| crystal | symmetry | case | experiment | method | remark | result |
|---|---|---|---|---|---|---|
| ScAlN₂ | Pna2₁ | (100) plane strained biaxially by -1.5% | - | HSE06 | - | theoretical band gap 3.55 eV |
| Co₂PtCu | Cm | - | - | BLYP | - | net magnetization 0.88 μB per atom |
| hexagonal Na₃Sb | - | (0001) plane strained biaxially by +0.8% | unstrained Na3Sb (P63/mmc): volume = 29.48 Å³/atom (diffraction) | PET-OMAD-S (machine-learned potential) | - | mean atomic volume 29.3 Å^3/atom |
| PbZnSe2 | R-3m | - | - | MACE-MPA-0 (machine-learned potential) | without LO-TO splitting | highest phonon wavenumber at q = 0 (without LO–TO splitting) 152 1/cm |
| TaCoSi₂ | Pmmm | - | - | PBE | doubtful: it relaxed to a cell whose proportions differ from the given one's by over 8% | density of states N(E) averaged over approximately EF ± 0.2 eV 0.730 states/eV per atom; ⟨vF⟩ 3.458 10⁵ m/s |
| Ca₂SeTe | R-3m | (10-10) plane strained biaxially by -3% | - | PBE | - | cell parameter along the c axis 20.84 Å; mass density 4.194 g cm⁻³; average nearest-neighbor distance 2.999 Å; smallest first-neighbour distance of calcium 2.963 Å; maximum first-shell bond length around calcium 3.142 Å; lattice strain perpendicular to the (10-10) planes 2.131 % |
| ZrWSi | P-62m | - | - | PBE | - | density of states N(E) averaged over approximately EF ± 0.2 eV 0.993 states/eV per atom |
| SbTiNbO₆ | P-1 | (001) plane strained biaxially by +1% | - | GLLB-SC | doubtful | electron band mass 2.72 m_e |
| InAl₃AsBi₃ | Cm | (001) plane strained biaxially by -1.2% | - | PBEsol | - | strain energy 2.137 meV/atom; mean in-plane normal stress in the tension-positive convention -0.929 GPa |
| Ag₂LiCl₂Br | P3m1 | (0001) plane strained biaxially by +3%, remaining dimensions unchanged | - | PBEsol | doubtful | directional harmonic mean hole mass ⟨1/mh*⟩⁻¹ 1.341 m_e |
| Se | C2/m | at 1.5 GPa | - | LDA | - | ⟨vF⟩ 6.242 10⁵ m/s |
| Cd2Al3GaS8 | C2 | +4.5% biaxial strain in the (010) plane, other dimensions held | - | r2SCAN | - | strain energy 23.94 meV/atom; mean in-plane normal stress in the tension-positive convention 3.623 GPa |